Computed values

SrHI<sub>3</sub>O<sub>9</sub> (P2<sub>1</sub>/c), using the r²SCAN-relaxed structure
functional: LAK
calculated band gap: 3.84 eV

AlB2-type LuB<sub>2</sub>
functional: PBE+D3
E<sub>f</sub>: -0.76 eV/atom

EuGa<sub>2</sub>Se<sub>4</sub> (europium gallium selenide) (Fddd)
functional: GGA-PBEsol
spin magnetic moment of Eu: 6.79 μ_B

HoPt<sub>3</sub> intermetallic (Pm-3m)
functional: r2SCAN+D3
cell volume per atom: 16.7 Å3/atom
experiment: volume 16.71 Å³/atom (diffraction)

tetragonal SrC2 (I4/mmm)
functional: GGA-PBE
cell volume per atom: 19.3 Å3/atom
experiment: volume 19.09 Å³/atom (diffraction)

Fe<sub>2</sub>Ge<sub>3</sub> (iron germanide) (P-4c2)
functional: r2SCAN0
a-axis length: 5.759 Å
unit cell dimension c: 9.140 Å
experiment: a = 5.599, c = 8.953 Å (single crystal, 298 K, single-crystal X-ray diffraction)

CaCu5-type Ni<sub>5</sub>La
functional: BEEF-vdW
total magnetic moment per atom: 0.25 μ_B/atom

rutile ZnF2 (P42/mnm), on the r2SCAN structure
functional: AFQMC, under hydrostatic pressure
remark: in a supercell of 12 atoms, carried to the infinite crystal by the RPA
bulk modulus: 116 GPa
experiment: bulk modulus 105.2 GPa (adiabatic)